DFT results

| Compound | Space group | System | Theory | Average volume per atom [Å^3/atom] | expt. |
|---|---|---|---|---|---|
| GaB2P3 | P3m1, No. 156 | - | DFT-LDA | 14 | - |
| MgHgZn2S4 | P3m1, No. 156 | - | AM05 | 22 | - |
| Si3Ge2Sn | I-4m2 | at 3 GPa | r²SCAN+rVV10 | 22 | - |
| Pt3TeS5 | Cm, No. 8 | under uniaxial strain of +3% in the [010] direction | rVV10 | 21 | - |
| NiAs-type MgTe | P6_3/mmc, No. 194 | +0.5% isotropic strain within the (0001) plane | DFT (PBEsol) | 26 | unstrained MgTe (P63mc): volume = 32.42 Å³/atom (diffraction) |
| Y3InSc4Te4 | I4mm | - | r2SCAN meta-GGA | 26 | - |
| Al2BP2As | P3m1 | +1% biaxial strain in the (0001) plane | DFT-LDA | 18 | - |
| TiMo2B4 | Immm, No. 71 | - | HSEsol | 9 | - |
| TaVN | P31m, No. 157 | - | MACE-MPA-0 (machine-learned potential) | 12 | - |
| Ti2Ta5Nb | I4/mmm, No. 139 | - | PET-OMAD-S (machine-learned potential) | 17 | - |
| KGaPH | P3m1 | - | PET-MAD-S 1.6 (machine-learned potential) | 20 | - |
| CdZn3S4 | P-4m2, No. 115 | - | DFT (PBEsol) | 20 | - |
| LaAsO3 | R3m, No. 160 | - | r²SCAN+D3(BJ)-ATM | 20 | - |
| YGaAl2N4 | Pmm2, No. 25 | under uniaxial strain of +3.6% in the [010] direction | r2SCAN meta-GGA | 12 | - |
| AlPbO3 | P-31m, No. 162 | under uniaxial strain of +1% in the [11-20] direction | r2SCAN meta-GGA | 15 | - |
| MgHgSe2 | Pmn2_1, No. 31 | - | r²SCAN+SOC | 28 | - |
| MoAl | P4/mmm, No. 123 | - | HSE06 hybrid DFT | 15 | - |
| BaSrAg2PAs | Imm2, No. 44 | - | r2SCAN meta-GGA | 26 | - |
| GaAl2P2Sb | I-4m2, No. 119 | under uniaxial strain of -2.4% in the [001] direction | DFT (PBEsol) | 23 | - |
| MgRh2B2 | I4/mmm, No. 139 | - | r2SCAN meta-GGA | 12 | - |
| AgSb | Fm-3m, No. 225 | - | HSE06 hybrid DFT | 24 | - |
| Be2SSe | P-4m2, No. 115 | -1% isotropic strain within the (100) plane | DFT (PBEsol) | 15 | - |
| CsY2TlSe4 | P-6m2, No. 187 | under uniaxial strain of -1% in the [0001] direction | optB88-vdW | 30 | - |
| Cs2PdH4 | P4_2/mnm, No. 136 | under uniaxial strain of +2.4% in the [001] direction | DFT (PBEsol) | 24 | - |